Ge3Si2C (No. 156), [0001] axis strained uniaxially by +1.5%
functional: HSE
calculated band gap: 0.00 eV

Ni2B3 (No. 194)
functional: GGA-PBEsol
energy of formation: -0.02 eV per atom

HgBr (No. 139), in the HgCl lattice
functional: HSEsol
mean electron mass: 0.28 electron masses

ordered CdSe0.75Te0.25 (No. 8), +1.2% (100) biaxial strain
functional: GGA-PBEsol
hole mass (harmonic mean over directions): 0.141 m_e
energy relative to the unstrained cell: 1.809 meV/atom
mean in-plane stress, positive in tension: 0.930 GPa

FeSi (P21/c), -0.8% uniaxial strain along [100]
functional: r²SCAN
volume: 10.8 Å³ per atom

ordered Sb2S0.5Se1.5Te (No. 160)
functional: PET-OMAD-S+D3(BJ) (machine-learned potential)
volume: 25.9 Å³ per atom

Nb, [001] axis strained uniaxially by -3%
functional: LAK
volume: 18.8 Å³ per atom
experiment: unstrained Nb (Im-3m): volume = 17.98 Å³/atom (diffraction)

YbPd3B (No. 221)
functional: r²SCAN
density of states within about 0.2 eV of the Fermi level: 3.154 states/eV per atom

Ti2Fe7 (No. 69)
functional: r²SCAN
remark: doubtful
net moment: 1.60 μB per atom

InGeTe4 (Cmc21), at 1.5 GPa
functional: r2SCAN+rVV10
volume: 28.5 Å³ per atom

ZrIrCuIn (No. 216)
functional: PET-OMat-S (machine-learned potential)
shear modulus (Hill average): 29.60 GPa
Young's modulus (Hill average): 83.22 GPa
elastic constant C11: 158.6 GPa
elastic constant C12: 141.3 GPa
elastic constant C44: 62.94 GPa
Poisson's ratio (Hill average): 0.406

Ag2LiSbS4 (No. 121)
functional: GGA-PBEsol
elastic constant C13: 42.41 GPa
elastic constant C33: 62.52 GPa
elastic constant C44: 19.55 GPa
Poisson's ratio (Hill average): 0.375
longitudinal speed of sound in a polycrystal: 3.783 km/s
transverse speed of sound in a polycrystal: 1.693 km/s

PbTi2GeO6 (No. 225), at 8 GPa
functional: DD-r2SCANH
calculated smallest direct gap: 2.905 eV

Ti8AgAuAl6 (No. 139)
functional: r²SCAN
density: 5.449 g/cm³
mean distance to the nearest neighbour: 2.813 Å
lattice constant a: 3.993 Å
lattice constant c: 32.47 Å
mean distance from the Al site to its 12 nearest neighbours: 2.830 Å

K2SnAs2 (No. 72), [010] axis strained uniaxially by -1.6%
functional: GGA-PBEsol
mean electron mass: 0.16 electron masses

BaSrSnO4 (No. 63)
functional: MACE-MPA-0 (machine-learned potential)
remark: without LO-TO splitting
top optical phonon: 699 cm⁻¹